First-principles data

| crystal | symmetry | system | experiment | functional | result |
|---|---|---|---|---|---|
| BeCd₂HgSe₄ | Pmm2 | - | - | GLLB-SC | hole effective mass (harmonic mean over directions) 0.268 m_e |
| GeSi₂C₂Sn | P3m1 | - | - | PBEsol | formation energy from the elements 0.47 eV atom⁻¹ |
| AlGa3P2As2 | P3m1 | at 4 GPa | - | r2SCAN+D3(BJ) | atomic volume 20.3 A^3/atom |
| CuSc2O | R3m | +3% biaxial strain in the (0001) plane, other dimensions held | - | PBEsol | average DOS within approximately ±0.2 eV of the Fermi level 0.793 states/eV per atom; mean Fermi speed 2.266 10⁵ m/s; energy relative to the unstrained structure 19.81 meV atom⁻¹; average in-plane normal stress (+ tensile, − compressive) 6.964 GPa |
| fct CoPt | - | +2% strain along the [001] axis, no transverse cell relaxation | unstrained CoPt (P4/mmm): net moment 1.2 μB/atom | optB88-vdW | total magnetic moment per atom 1.11 μB per atom |
| TiW₂Al₂ | P4/mbm | - | - | PBEsol | atomic volume 15.2 A^3/atom |
| Hf2WSi6 | C222 | - | - | rMS-RPBEl | average DOS within approximately ±0.2 eV of the Fermi level 0.223 states/eV per atom |
| MgAg₂Zn₃ | P6/mmm | - | - | rev-vdW-DF2 | atomic volume 17.3 A^3/atom |